| formula | symmetry | case | method | remark | result | measured |
|---|---|---|---|---|---|---|
| CaRhO₆Br | P312 | - | SevenNet-0 (machine-learned potential) | without LO-TO splitting | top optical phonon 585 cm⁻¹ | - |
| Sr₂Ir₂ZnCd₃ | Pm | - | r²SCAN+rVV10 | - | density of states within about 0.4 eV of the Fermi level 0.466 states/eV per atom; energy of mixing from SrIrZn2 and SrIrCd2 in the R3m structure 0.149 meV/atom | - |
| LaZr2Ir2 | I4/mmm | on the lattice of LaTa2Ir2 | DFT (r2SCAN) | - | resistivity from phonons at 300 K (in the basal plane) 27.25 μΩ cm; resistivity from phonons at 300 K (along c) 46.40 μΩ cm; electron-phonon coupling constant λ 0.422; electrons' mean free path at 300 K 5.374 nm | - |
| ScPdAs | F4̄3m | - | vdW-DF-cx | - | energy of formation -1.05 eV per atom | - |
| Pb4CdSTe4 | R-3m | +3% uniaxial strain along [1-100], other dimensions held | DFT-PBEsol | without LO-TO splitting | top optical phonon 179 cm⁻¹ | - |
| BaZrO3 | I4/mcm | - | GW (G0W0@r²SCAN) | - | calculated band gap 4.82 eV | BaZrO3 (Pm-3m): band gap = 4.93 eV (powder, diffuse reflectance) |
| Cd₂Zn₃O₅ | Cm | +2.4% uniaxial strain along [100] | hybrid DFT (HSE06) | - | longest distance from Zn to its first shell of neighbours 2.006 Å; mean transverse strain -0.843 % | - |
| ZrAuAl | P63mc | - | DFT (r2SCAN) | - | volume 18.8 Å³ per atom | - |